First-principles data

Compound & Symmetry & Case & Method & Remark & Result & measured \\
\hline
the aqueous equilibrium [Bi(H2O)8]³⁺ + C6H5N3 ⇌ [Bi(C6H5N3)(H2O)8]³⁺ & - & ligand, in any protonation state: benzotriazole & ωB97M-V/C-PCM//B3LYP-D4 with no outer waters & the same calculation in ωB97M-V/SMD missed its lab check & lg K for complex formation at 25 °C 1.3 & - \\
Au & Fm$\bar{3}$m & in shear on (001) along [110], other stresses relaxed & r2SCAN & past the first instability in r2SCAN & true shear stress τ at γ = 10.5% 1.64 GPa; true shear stress τ at γ = 12.2% 1.70 GPa; true shear stress τ at γ = 14% 1.71 GPa; true shear stress τ at γ = 15.8% 1.66 GPa; true shear stress τ at γ = 17.5% 1.58 GPa & - \\
thermal ALD recipe for Ru on Ru(0001) that doses Ru(COD)(CO)$_{3}$, O$_{2}$ and CH$_{3}$OH in that order & - & doses: 10 Pa for 2 s then 100 Pa for 10 s then 100 Pa for 10 s, with 5 s purges, cod: 1,5-cyclooctadiene & a mean-field microkinetic model on rev-vdW-DF2 (worse than guessing on published processes) & this model missed its lab check; the model has no sink for the precursor's carbon, so any that stays limits growth; rests on which adsorbates are assumed to crowd each other; the precursor may go on decomposing, so the real window may end far lower; the film may be impure & minimum temperature of the ALD window, scanned from 50 to 400 °C 300 °C & - \\
a-InGaO (In:Ga = 1:1) & - & O atom (bonded to 2 In and 1 Ga; 3.95 Å from the defect) at an O vacancy holding one H (charge +1; as H on metal; the missing O was bonded to 2 In and 1 Ga; nearest metals In at 1.8 Å, In at 2.0 Å, Ga at 2.8 Å, In at 3.6 Å and Ga at 3.7 Å) & r2SCAN & such values missed their lab check; a learned potential made the glass; includes a lasting rearrangement of the glass & ¹⁷O C_Q 5.77 MHz; electric field gradient asymmetry parameter 0.27 & - \\
a-InGaZnO (In:Ga:Zn = 4:2:3) & - & O atom (bonded to 1 Ga and 2 Zn at 1.83 to 2.00 Å), defect-free, quenched sample 5 & LAK on r²SCAN geometries & such values missed their lab check; a learned potential made the glass & ¹⁷O C_Q 3.92 MHz & - \\
beta-WP$_{2}$ & - & r2SCAN structure, axes a < c < b & PBEsol + Boltzmann transport with a constant mean free path & not checked against measurements & transverse orbital magnetoresistance Δρ/ρ at Bλ = 100 T nm (averaged over three axes) 0.56 %; transverse orbital magnetoresistance Δρ/ρ at Bλ = 1000 T nm (averaged over three axes) 28 %; longitudinal orbital magnetoresistance Δρ/ρ at Bℓ = 100 T nm, averaged over three axes 0.086 %; longitudinal orbital magnetoresistance Δρ/ρ at Bℓ = 1000 T nm, averaged over three axes 4.8 % & - \\
one He atom on ML h-BN (freestanding, no defects) & - & in its physisorption well & HSE06-D3(BJ) on r²SCAN+rVV10 geometries & - & calculated E$_{gap}$(Γ) for a sheet supercell of 72 atoms 5.66 eV & - \\
Gd/Ta co-substituted Pca2₁ ZrO$_{2}$ (Gd on 3.12% of cation sites, Ta on 3.12% of cation sites) & - & stress-free, one quasi-random Zr30GdTaO64 cell, uniform polarization reversal through the tetragonal structure & PBEsol & the same calculation in r2SCAN+rVV10 missed its lab check; real films switch at far lower fields & theoretical intrinsic coercivity from the steepest slope of the polarization-reversal path, forward 10.5 MV/cm; intrinsic E$_{c}$ from the steepest slope of the path (backward) 10.2 MV/cm & - \\
diamond cubic Si & - & substitutional Tl impurity, net spin 1 μB at charge 0 and 0 μB at charge -1 & HISS & - & configuration-coordinate difference ΔQ between the q = 0 and q = -1 equilibrium geometries 1.98 amu^½ Å; largest single-atom relaxation between charge states 0 and -1 0.12 Å & - \\
F⁻-promoted Si–O bond hydrolysis of the SiO$_{2}$ cluster model Si(OSiH$_{3}$)$_{2}$(OH)-OSiH$_{3}$ in water & - & 3 further explicit waters, etchant at 1 mol/L, associative path & B3LYP-D4/C-PCM & this method missed its lab check & Gibbs free energy increase at 25 °C between the two points that define the ωB97M-V barrier 78.4 kJ/mol & - \\
the reaction HCl* + O* → OH* + Cl* on Si-terminated tetragonal MoSi2(112) & - & - & rev-vdW-DF2 & this method missed its lab check; the surface itself rearranges; the top lies below the separated reactants or products & activation energy relative to the separately adsorbed reactants -0.05 eV & - \\
bare NiSi(010), in the setting Pnma, whose b is the shortest axis & - & Cl atom (in C2H6ClSi; bonded to Si, and to Ni of the surface) of reacted SiMe2Cl2 (split into C2H6ClSi (on Ni and Si) and Cl (on Si)), coverage 0.89 per nm² & PBEsol ΔSCF on r²SCAN+rVV10 geometries & not checked against measurements; the thin slab distorts; the surface is metastable, as it has a lower form; other products may be lower & core-level Cl 2p3/2 binding-energy shift (relative to Cl bonded to Si in gaseous SiMe2Cl2, after adding the adsorbate-free surface's work function) -1.70 eV & - \\
the gas-phase dissociation AsMe2(iPr) → AsMe(iPr) + CH3 & - & - & r²SCAN-D4//ωB97X-D3(BJ) & not checked against measurements & bond cleavage energy at 0 K 2.55 eV & - \\
quartz (SiO$_{2}$) & P3$_{2}$21 & C-for-O substitution, in its lowest form at each charge & DD-r²SCAN & the supercell may bias an open shell's anisotropy; not checked against measurements & formation energy shift per percent of tensile biaxial (001) strain, q = -1, at E$_{F}$ = E$_{V}$ -53 meV/%; lowest slope of formation energy vs. tensile strain among defect orientations, uniaxial stress along [100], charge -1, Fermi level at the valence band maximum -43 meV/%; strain coefficient of the formation energy (tension positive) for uniaxial loading along [100] with free lateral relaxation, most positive over orientations, charge -1, Fermi level at E$_{V}$ -7 meV/% & - \\
Au$_{2}$Pb & Fd$\bar{3}$m & r2SCAN structure & PBEsol + Boltzmann transport with a constant relaxation time & the same calculation in r2SCAN missed its lab check on Hall coefficients for a constant mean free path & ordinary R$_{H}$ at 295 K (low-field limit, negative if electron-like) -27.8 ×10⁻¹⁰ m³/C & - \\
AuTl$_{2}$ & I4/mcm & - & r2SCAN & - & lattice parameter a 7.357 Å; lattice constant c 5.673 Å & a = 7.26, c = 5.6 Å (diffraction) \\
HfBr$_{4}$ adsorbed on OH-terminated 4H-SiC(0001), with one OH on each top Si atom & - & coverage 1.02 per nm², intact & rev-vdW-DF2//r²SCAN+rVV10 & not checked against measurements; an idealized termination & energy of adsorption, negative when adsorption is favorable -0.55 eV & - \\
β-Si$_{3}$N$_{4}$ & - & H-H pair (H$_{i}$–H$_{i}$), charge 0, C3h symmetry & RPBE at r²SCAN's lattice & - & H–H bond length at the defect 0.736 Å & - \\
gas-phase dissociation Pd(allyl)H → Pd(allyl) + H & - & - & ωB97M-V//ωB97X-D3(BJ) & not checked against measurements & bond cleavage energy at 0 K 2.67 eV & - \\
low-density a-InGaZnO$_{4}$ model with ρ = 5.24 g·cm⁻³ & - & O atom (neighbours Ga at 1.86 Å (which has 3 O), Zn at 2.06 Å (5 O), Zn at 2.16 Å (4 O), In at 2.19 Å (5 O); 2.7 Å from the defect) at interstitial H (charge -1; as H on metal; nearest metals Ga at 1.6 Å, Ga at 2.5 Å, In at 2.7 Å, Ga at 3.2 Å and Ga at 3.8 Å) & r2SCAN & such values missed their lab check; a learned potential made the glass; usually not the lowest form at this charge & ¹⁷O C_Q 4.69 MHz; electric field gradient asymmetry parameter 0.41 & - \\
isolated neutral Na–Hg atom pair & - & lowest electronic state found, spin-unrestricted & scalar-relativistic r²SCAN & - & ⟨S**2⟩ at r = 0.6 Å 0.76; ⟨S**2⟩ at r = 0.7 Å 0.76; ⟨S**2⟩ at r = 0.8 Å 3.75; ⟨S**2⟩ at r = 0.9 Å 3.76; ⟨S**2⟩ at r = 1 Å 3.76; ⟨S**2⟩ at r = 1.1 Å 3.76 & - \\
CoSi$_{2}$ & Fm$\bar{3}$m & suspended (111)-oriented film, 1.84 nm in thickness,, 18 atomic layers, both faces Si-terminated and cut 0.77 Å above the next Co layer, with 8.2 O atoms/nm² adsorbed in an ordered layer on the top face, 300 K, current along [10-1], by projection on atomic spheres & r2SCAN & - & G$_{layer}$/G$_{total}$ (ballistic, layer 18 from the top, Si) 3.1 % & - \\
dissociative ionization of gas-phase MnCl(CO) by electron impact to give Mn(CO)⁺ + Cl + 2e⁻ & - & - & B2GP-PLYP-D3(BJ)//ωB97X-D3(BJ) & not checked against measurements; spin-contaminated & 0 K thermochemical limit for the reaction 10.53 eV & - \\
fluorinated rutile SnO2(110), with 9.3 F per nm² & - & reaction Sn* + 4 F* + SiCl4(g) → Sn vacancy + SnF3Cl(g) + SiFCl3(g) at a top Sn atom (originally bonded to 5 O and 1 F), 1.29 nm² cell & RPBE//r²SCAN+rVV10 & r2SCAN+rVV10 missed its lab check on which materials etch; sensitive to the slab's thickness & overall ΔE per removed atom 1.82 eV & - \\